Computed values

Within HSE06@PBE, SnSe (Cmcm, orthorhombic) (-1.5% axial strain along [100] at fixed cross-section) (remark: doubtful: the k-points may have missed a band edge, or a crossing of bands) is found to have a calculated E$_{gap}$ of 0.68 eV. Measurements on unstrained SnSe (Pnma) find a band gap of 0.9 eV (approximate).
MgIn$_2$HfO$_6$ (P-3m1, trigonal) (+1.5% axial strain in the [11-20] direction) was studied in HSE06@PBE, where its calculated E$_{gap}$ equals 2.98 eV.
Hf$_2$ZrSnO$_8$ (I-42m, tetragonal) was studied in HSE06@PBE, where its calculated E$_{gap}$ equals 5.51 eV.
K2TeI6 (Fm-3m) was studied in vdW-DF, where its calculated E$_{gap}$ equals 1.18 eV. As measured, K2TeI6 (P21/c) has an optical gap of 1.38 eV (optical).
Within DFT (r2SCAN), ferroelectric LiNbO$_3$ (R3c, rhombohedral) (+2.4% biaxial (11-20) strain at constant perpendicular cell length) is found to have a calculated E$_{gap}$ of 3.84 eV. As measured, unstrained LiNbO3 (ferroelectric, R3c) has an optical gap of 3.78 eV (direct, optical absorption).
rock-salt SrSe (P = 2 GPa) was studied in DFT-PBE, where its calculated E$_{gap}$ equals 2.14 eV. As measured, SrSe (NaCl type, Fm-3m) at ambient pressure has an optical gap of 3.73 eV (300 K, absorption edge).
Within PBE+D4, Ba$_2$CaB$_2$O$_6$ (C2/m, monoclinic) (biaxially strained by -3% in the (001) plane) is found to have a calculated E$_{gap}$ of 4.21 eV.
ordered Ga$_{0.5}$Al$_{0.5}$Sb (P3m1, trigonal) (+1.5% axial strain along [1-100] at fixed cross-section) was studied in LAK, where its calculated E$_{gap}$ equals 0.66 eV.
Within HSEsol, ordered Hf$_{0.5}$Ti$_{0.5}$O$_2$ (I-4m2, tetragonal) is found to have a calculated E$_{gap}$ of 3.67 eV. Experimentally, Hf0.5Ti0.5O2 (orthorhombic, Pbcn) has an optical gap of 3.42 eV (film, annealed, indirect allowed transition, XPS Hf:Ti 0.38:0.62, optical absorption).
ordered Sn$_{0.125}$Si$_{0.875}$ (P-4m2, tetragonal) (in the unit cell of GeSi$_7$) was studied in GFN1-xTB (tight binding) (remark: doubtful: the gap is so narrow that the bands may be crossed or inverted), where its calculated E$_{gap}$ equals 0.12 eV.
Within GW (G0W0@LDA), CaS (Fm-3m, cubic) (in the unit cell of SrS) is found to have a calculated E$_{gap}$ of 4.47 eV. In experiments on unstrained CaS (Fm-3m), the band gap is 4.43 eV (roughly, an indirect gap between Γ and X, at an unstated temperature).
Within DFT-PBE, BaTa$_3$O$_6$ (R3m, rhombohedral) is found to have a calculated E$_{gap}$ of 0.00 eV.
HfZrS3O (Pm) was studied in DFT-PBE (remark: doubtful: the gap is so narrow that the bands may be crossed or inverted), where its calculated E$_{gap}$ equals 0.13 eV.
Within DFT (r2SCAN), Sr3WO6 (R-3) (on the lattice of Ca3WO6) is found to have a calculated E$_{gap}$ of 3.90 eV.
ZrCl$_4$ (P2/c, monoclinic) was studied in HSE06@PBE, where its calculated E$_{gap}$ equals 5.18 eV.
GaP (F-43m, cubic) (in the unit cell of InP) was studied in hybrid DFT (HSE06), where its calculated E$_{gap}$ equals 0.51 eV. Measurements on unstrained GaP (phase not stated) find a band gap of 2.26 eV (indirect, approximate).